{"compound": "In₆Se₅S", "system": "2D form", "method": "MS2", "remark": "doubtful", "reciprocal of the direction-averaged inverse hole effective mass [m_0]": 3.896}
{"compound": "ordered Mg₀.₅Zn₀.₅Se", "space_group": "No. 156", "method": "GGA-PBE", "K_0 [GPa]": 50}
{"compound": "stishovite (SiO₂)", "space_group": "No. 136", "method": "GGA-PBEsol", "energy difference ΔE with respect to the P3221 phase [meV/atom]": -43.07}
{"compound": "Sr₂TiSnO₆", "space_group": "No. 225", "method": "HSE", "theoretical minimum direct energy gap [eV]": 4.719}
{"compound": "Ni₆InSn", "space_group": "No. 123", "method": "BLYP", "average volume per atom [Å³/atom]": 13.8}
{"compound": "K₂PbCuCl₆", "space_group": "No. 225", "system": "under 1.5 GPa pressure", "method": "GGA-PBE", "remark": "doubtful", "average DOS within approximately ±0.2 eV of the Fermi level [states/eV per atom]": 0.168}
{"compound": "ordered InAs₀.₄Sb₀.₆", "space_group": "No. 160", "method": "PET-OMat-S (machine-learned potential)", "average volume per atom [Å³/atom]": 33.7}
{"compound": "CdSnAsBi", "space_group": "No. 160", "system": "at the lattice parameters of CdSnSbBi", "method": "GGA-PBEsol", "remark": "doubtful", "average DOS within approximately ±0.2 eV of the Fermi level [states/eV per atom]": 0.102}
{"compound": "1T-PtSe₂", "space_group": "No. 164", "system": "under biaxial strain of +0.8% in the (0001) plane", "method": "optB88-vdW", "remark": "doubtful: it relaxed to a cell whose proportions differ from the given one's by over 8%", "theoretical VBM–CBM gap [eV]": 0.00, "measured": "PtSe2 (1T, P-3m1): band gap 0.62 eV (film, bilayer, scanning tunneling spectroscopy)"}
{"compound": "Ga₄Al₂N₅Sb", "space_group": "No. 6", "method": "GGA-PBEsol", "E_f [eV/atom]": -0.36}
{"compound": "C15 GdPt₂", "method": "r²SCAN", "theoretical VBM–CBM gap [eV]": 0.00}
{"compound": "calcite-type MnCO₃", "system": "under biaxial strain of -3% in the (0001) plane", "method": "PBE+U", "theoretical minimum direct energy gap [eV]": 4.157}
{"compound": "Ni₄Zn", "space_group": "No. 166", "system": "uniaxially strained by -2.4% along [0001]", "method": "GGA-PBE", "average DOS within approximately ±0.2 eV of the Fermi level [states/eV per atom]": 1.395, "spin polarization near the Fermi level [%]": -62.81, "largest single-site spin moment (m_max) [μB]": 0.618, "ΔE vs. the undeformed cell [meV/atom]": 5.569, "uniaxial stress (tension positive) [GPa]": -6.715}
{"compound": "ZrVWC₂", "space_group": "No. 160", "method": "PET-OMAD-S (machine-learned potential)", "average volume per atom [Å³/atom]": 11.9}
{"compound": "LiAg₃Cl₂Br₂", "space_group": "No. 99", "method": "GGA-PBE", "reciprocal of the direction-averaged inverse hole effective mass [m_0]": 0.582}
{"compound": "Ge₇C", "space_group": "No. 12", "system": "under biaxial strain of +0.75% in the (001) plane", "method": "PET-OMAD-S (machine-learned potential)", "average volume per atom [Å³/atom]": 19.9}
{"compound": "IrPdNi₂Si₂Ge₂", "space_group": "No. 6", "system": "under biaxial strain of +1.5% in the (001) plane", "method": "GGA-PBEsol", "maximum first-shell Si–neighbour separation r_max [angstrom]": 2.795, "strain along the (001) plane normal [%]": -1.545}
{"compound": "HfZr3S8", "space_group": "I-42m", "system": "at 1 GPa", "method": "PET-MAD-S 1.6 (machine-learned potential)", "average volume per atom [Å³/atom]": 20.9}
{"compound": "ScTaO4", "space_group": "Pnc2", "method": "GGA-PBE", "reciprocal of the direction-averaged inverse hole effective mass [m_0]": 2.574}
{"compound": "PdCoSn₂Sb₄", "space_group": "No. 12", "method": "GGA-PBE", "unit cell dimension a [angstrom]": 13.26, "b [angstrom]": 9.189, "c lattice constant [angstrom]": 9.309, "conventional unit-cell parameter β [°]": 134.3}
{"compound": "ordered GaAs₀.₅P₀.₅", "space_group": "No. 8", "system": "uniaxially strained by +2% along [001]", "method": "revPBE+D3", "conduction-band effective mass [m_0]": 0.08}
{"compound": "Ga6N5P", "space_group": "Cm", "system": "+1% biaxial strain in the (001) plane", "method": "GFN1-xTB (tight binding)", "average volume per atom [Å³/atom]": 14.7}
{"compound": "thiospinel CuTi₂S₄", "system": "(001)-plane biaxial strain: +2%, cell clamped out of plane", "method": "r²SCAN", "remark": "doubtful", "average DOS within approximately ±0.4 eV of the Fermi level [states/eV per atom]": 0.476}
{"compound": "ordered Cu₂Sb₀.₅As₀.₅", "space_group": "No. 99", "method": "optB88-vdW", "average volume per atom [Å³/atom]": 15.8}
{"compound": "Ta₂O₄S", "space_group": "No. 12", "method": "GGA-PBEsol", "E_f [eV/atom]": -2.25}
{"compound": "YP", "space_group": "No. 225", "method": "PW91", "average volume per atom [Å³/atom]": 22.8, "measured": "volume 22.69 Å³/atom (diffraction)"}
{"compound": "Co₄PtNi₂Al", "space_group": "No. 166", "method": "WC", "average DOS within approximately ±0.2 eV of the Fermi level [states/eV per atom]": 1.368, "spin polarization near the Fermi level [%]": -67.47, "largest single-site spin moment (m_max) [μB]": 1.402}
{"compound": "Ba₂TaTiO₆", "space_group": "No. 225", "method": "GGA-PBE", "average DOS within approximately ±0.2 eV of the Fermi level [states/eV per atom]": 0.223}
{"compound": "NbSe₂", "system": "2D form, isotropic in-plane strain of -2.4%", "method": "GGA-PBEsol", "mean NN distance [angstrom]": 2.572, "thickness d from the bottommost to the topmost atom [angstrom]": 3.405, "shortest Nb–X distance (X in the first shell) [angstrom]": 2.572, "maximum first-shell Nb–neighbour separation r_max [angstrom]": 2.572}
{"compound": "ordered GdSe₀.₅S₀.₅", "space_group": "No. 166", "method": "r²SCAN", "⟨v_F⟩ [10⁵ m/s]": 4.734, "largest single-site spin moment (m_max) [μB]": 6.820}
{"compound": "ordered WSi₁.₅Ge₀.₅", "space_group": "No. 38", "system": "under biaxial strain of +2.4% in the (001) plane", "method": "PET-MAD-S 1.6 (machine-learned potential)", "average volume per atom [Å³/atom]": 14.3}
{"compound": "hcp Cu", "system": "(112̄0)-plane biaxial strain: +3%, cell clamped out of plane", "method": "MACE-MPA-0 (machine-learned potential)", "ΔE vs. the undeformed cell [meV/atom]": 18.15, "half-trace of the in-plane stress tensor (compression negative) [GPa]": 7.476}